Simulation summary

| Formula | Space group | System | Functional | Remark | Result | measured |
|---|---|---|---|---|---|---|
| Ag2MgSiS4 | I-42m | - | r2SCANh | - | static relative permittivity 7 | - |
| Au2Ta4O11 | Cc | - | r2SCAN with the gap of HSE06, with independent particles | - | imaginary part of the film's refractive index at 633 nm 0.00; real part of the film's complex refractive index at 633 nm 2.44 | - |
| La2In3Sn3(113) slab | P4mm | - | DFT (r2SCAN) | - | surface energy 0.7 J/m^2 | - |
| V9O22 | P-1 | - | r2SCAN+U | - | density 3.53 g/cc | - |
| Cu2InBSe4(101) slab | I-4 | - | r2SCAN+rVV10 | - | surface energy 0.5 J/m^2 | - |
| beta-Si3N4 | - | - | hybrid DFT (HSE06) | - | BTE-calculated a-axis lattice thermal conductivity κL at room temperature at the HSE06 level 137.82 W/m·K; κL along b at room temperature (BTE, HSE06) 137.82 W/m·K; HSE06 κph(300 K) along the crystallographic c axis from the Peierls–Boltzmann equation 325.01 W/m·K; thermal-conductivity-weighted median phonon mean free path at room temperature from HSE06 BTE calculations 239.8 nm; isotropic average of κl at room temperature in the absence of isotopic disorder (HSE06 Boltzmann transport calculation) 210.80 W/m·K; fraction of the scattering of heat-carrying phonons arising from four-phonon (4ph) processes in an HSE06 Boltzmann transport calculation at room temperature 1.9 % | thermal conductivity = 69 W/(m K) (in the basal plane, 300 K), thermal conductivity = 180 W/(m K) (β, single crystal, along c, single grain within a sintered ceramic, thermoreflectance microscopy) |
| CuSc5S8 | F-43m | bands: hse06, direction: fastest, kelvin: 300, field: 100, length: 50, mass: 1.11 | ensemble Monte Carlo (on r2SCAN's valleys corrected by HSE06, with an input set by hand) | with an input chosen by hand | MC-simulated electron mobility μn along the applied field 25 cm2/V·s | - |
| LuYO2(O2) | Cm | temperature: 300 | hybrid DFT (HSE06) | - | largest principal value of the lattice thermal conductivity tensor at room temperature (HSE06, phonon BTE) 16.34 W/m·K; isotropic average of κl at room temperature in the absence of isotopic disorder (HSE06 Boltzmann transport calculation) 14.60 W/m·K; fraction of the scattering of heat-carrying phonons arising from four-phonon (4ph) processes in an HSE06 Boltzmann transport calculation at room temperature 2.9 %; thermal-conductivity-weighted median phonon mean free path at room temperature from HSE06 BTE calculations 53.5 nm; BTE-calculated a-axis lattice thermal conductivity κL at room temperature at the HSE06 level 16.32 W/m·K; κL along b at room temperature (BTE, HSE06) 15.76 W/m·K | - |
| Pr2NiSn6 | Amm2 | - | Meep, on r2SCAN | - | extinction ratio of the wire grid at 365 nm 32.9 dB; wire-grid transmission for the passed polarisation at 365 nm 66 % | - |
| SrMnS2 | Pnma | - | time-dependent r2SCAN | - | energy loss at the strongest EEL peak by time-dependent density functional theory 17.1 eV | - |
| Ba2GeTe2Se2 | P2_1/m | - | r2SCAN+rVV10 | - | density 5.34 g/cc; E_hull (compound itself excluded from the hull) -10 meV/atom; energy of cohesion 4.16 eV per atom | - |
| stannite Ag2ZnSnS4 | - | - | hybrid DFT (HSE06) | - | computed band-gap energy 1.4 eV | - |
| inverse spinel NiFe2O4 | Imma | - | hybrid DFT (HSE06) | without scattering by spins | BTE-calculated a-axis lattice thermal conductivity κL at room temperature at the HSE06 level 28.17 W/m·K; κL along b at room temperature (BTE, HSE06) 27.68 W/m·K; HSE06 κph(300 K) along the crystallographic c axis from the Peierls–Boltzmann equation 26.49 W/m·K; isotropic average of κl at room temperature in the absence of isotopic disorder (HSE06 Boltzmann transport calculation) 27.68 W/m·K; largest principal value of the lattice thermal conductivity tensor at room temperature (HSE06, phonon BTE) 28.17 W/m·K | NiFe2O4 (Fd-3m): thermal conductivity = 12.3 W/(m K) (polycrystal, 93.3% dense, 300 K, laser flash diffusivity); NiFe2O4 (inverse spinel, Fd-3m): thermal conductivity = 3.8 W/(m K) (298 K, approximate value) |
| Hg5Ga2Te8 | I-4m2 | - | r2SCAN+rVV10 | - | elastic shear modulus 15 GPa; elastic modulus 39 GPa | - |
| LaMg8Al4(211) slab | I4/mmm | - | DFT (r2SCAN) | - | surface energy 0.9 J/m^2 | - |
| SmOF | R-3m | - | DFT (r2SCAN) | - | bulk modulus B0 141 GPa | - |
| AgNb2Te4 | C2/m | - | r2SCAN+rVV10 | - | density 7.60 g/cc; E_hull (compound itself excluded from the hull) 33 meV/atom; energy of cohesion 4.25 eV per atom; DOS at the Fermi level 0.55 per eV per atom | - |
| Zr2RuSi2 | C2/m | - | DFT (r2SCAN) | - | electron-phonon resistivity at room temperature along the direction of highest conductivity 46.06 micro-ohm cm | - |
| Sb4S5 | P21 | - | r2SCAN+rVV10 | - | V/N 29 A^3/atom | - |
| Pd5Cd3 | I4/mmm | - | phonons alone in r2SCAN, at 300 K | - | electron mean free path λ at room temperature (r2SCAN, with any SOC correction) 37.6 nm; ρph(300 K) from r2SCAN with any SOC correction 6.73 micro-ohm cm | - |
| n = 3 Ruddlesden–Popper Sr4Ti3O10 | - | - | DFT (r2SCAN) | - | density 5.06 g/cc; E_hull (compound itself excluded from the hull) -1 meV/atom; energy of cohesion 6.33 eV per atom | - |
| AsSe2 | C2 | (001) surface | DFT (r2SCAN) | - | surface energy 0.1 J/m^2 | - |
| wolframite-type GaTaO4 | P2/c | - | hybrid DFT (HSE06) | - | computed minimum direct band gap 5.38 eV | - |
| TiTa4W3 | Pmmm | - | DFT (r2SCAN) | - | bulk modulus B0 228 GPa | - |
| breyite (CaSiO3) | - | - | DFT (r2SCAN) | - | formation energy -3.3 eV per atom | formation enthalpy = -378.6 kcal/mol (β (wollastonite), 298 K) |
| BaAgSeF | P4/nmm | - | DFT (r2SCAN) | - | bulk modulus B0 53 GPa | - |
| BaZnO2 | P3_121 | - | a model fitted to full electron-phonon transport (PBEsol, on bands fitted to HSE06's) | - | optimized power factor S²σ for electron doping (directional mean, model calibrated on full matrix elements) 1.8 μW/(cm K²) | - |
| Sr2CuTeO6 | I4/m | start: r²SCAN | spin-polarised G₀W₀@r2SCAN | - | energy separation from the CBM up to the lowest empty d state in one-shot GW on r2SCAN 0.00 eV | - |
| ZnMoTeO6 | P2_12_12 | - | hybrid DFT (HSE06) | - | computed band-gap energy 4.2 eV | - |
| orthorhombic TbMnO3(100) slab | - | - | DFT (r2SCAN) | 4f levels left out | ionization energy 4.7 eV | - |
| Cu3AsSe2S2 | C2 | pair: S Se | a learned potential | - | minimum MLIP antisite pair formation energy (cells relaxed with the MLIP, not with DFT) 0.03 eV; ΔE of the lowest-energy other atomic arrangement vs. the reference crystal by machine-learning force field (minimal cells, or any cell if clearly more stable than the reference, MLFF-relaxed and not DFT-relaxed) 4 meV/atom | - |
| Co6Zn5In | P2/m | - | DFT (r2SCAN) | the magnetic order is undecided | net magnetization 0.7 μB per atom | - |